Computed values

[r2SCAN] cubic CrMn2Pd (space group Fm-3m): density = 7.51 g/cc, decomposition energy (negative if stable) = 41 meV per atom, cohesive energy Ec = 3.74 eV per atom, DOS at EF = 0.57 per eV per atom
[r2SCAN] BaSr2MoSe6 (space group P2): calculated Eg = 0.74 eV
[r2SCAN+rVV10] CsInTe2 (space group I4/mcm): formation energy = -0.92 eV per atom
[r2SCAN] rhombohedral W3B (space group R-3c): density = 16.87 g/cc, decomposition energy (negative if stable) = 312 meV per atom, cohesive energy Ec = 7.41 eV per atom, DOS at EF = 0.60 per eV per atom
[r2SCAN] tetragonal Fe2IrGa (space group P4/mmm): magnetic moment per atom = 1.52 Bohr magnetons per atom
[r2SCAN] tetragonal Mn4NiPt3 (space group I4/mmm) (remark: the crystal is unstable): exothermicity of the F2 uptake reaction = 8.36 eV per molecule
[a learned potential, on a structure that the potential relaxed and DFT didn't] orthorhombic Hf2GeO2 (space group Amm2): MLIP-relaxed volume (no DFT relaxation) = 14.23 Å³ per atom, E_f (MLIP energy and geometry, not DFT-relaxed) = -2.343 eV per atom, MLIP energy above competing phases (MLIP-relaxed structure, no DFT relaxation) = 294 meV per atom
[r2SCAN+U] tetragonal Cu4Si3O10 (space group I41/amd): B0 = 103 GPa
[r2SCAN+rVV10] orthorhombic La2RuZn2Si3 (space group Amm2): magnetic moment per atom = 0.00 Bohr magnetons per atom
[r2SCAN] tetragonal MnCoAl(110) slab (space group P42/mnm): E_surf = 1.70 J/m²
[r2SCAN+U] orthorhombic PtAu2CrO6 (space group Cmcm): volume per atom = 16.1 Å³ per atom
[r2SCAN] orthorhombic strontium molybdenum trioxide: density = 6.09 g/cc, decomposition energy (negative if stable) = -8 meV per atom, cohesive energy Ec = 5.83 eV per atom; vs experiment: SrMoO3 (perovskite, Pm-3m): density 6.12 g/cm³ (from unit-cell volume)
[r2SCAN] orthorhombic ScGaO2 (space group Cmcm): formation energy = -2.59 eV per atom
[r2SCAN+rVV10] monoclinic Zn2GaSbN4 (space group Pm): density = 6.71 g/cc, decomposition energy (negative if stable) = 154 meV per atom, cohesive energy Ec = 3.61 eV per atom
[r2SCAN+U] triclinic ferric orthophosphate (FePO4) (space group P-1): B0 = 81 GPa; vs experiment: FePO4 (P3121): bulk modulus 24.2 GPa (high-pressure neutron powder diffraction)
[PBEsol] hexagonal strontium acetylide (SrC2) (space group P-6m2): formation energy = 0.17 eV per atom; vs experiment: SrC2 (tetragonal, I4/mmm): formation enthalpy -0.292 eV/atom (298 K)
[r2SCAN+U] pyrochlore ferric fluoride: density = 2.69 g/cc, decomposition energy (negative if stable) = 31 meV per atom; vs experiment: FeF3 (hexagonal): density 3.52 g/cm³
[r2SCAN+rVV10] monoclinic Zr2O3(CO3) (space group C2/m): density = 4.20 g/cc, decomposition energy (negative if stable) = 123 meV per atom, cohesive energy Ec = 6.96 eV per atom
[r2SCAN+rVV10] tetragonal AsTeF (space group P4/nmm): density = 5.09 g/cc, decomposition energy (negative if stable) = 216 meV per atom, cohesive energy Ec = 2.96 eV per atom, DOS at EF = 0.07 per eV per atom
[r2SCAN+rVV10] Bi2CrS4 (space group P-1): formation energy = -0.60 eV per atom
[r2SCAN+U] trigonal Al2Ti3O5 (space group P-3), no spin: density = 4.31 g/cc, DOS at EF = 0.469 per eV per atom
[r2SCAN] orthorhombic YZn2MoO6 (space group Pca21): magnetic moment per atom = 0.00 Bohr magnetons per atom
[r2SCAN] rhombohedral Co3Ga4 (space group R-3m): formation energy = -0.16 eV per atom
[r2SCAN] tetragonal La2MoO5 (space group P4/m): density = 6.19 g/cc, decomposition energy (negative if stable) = -4 meV per atom, cohesive energy Ec = 6.65 eV per atom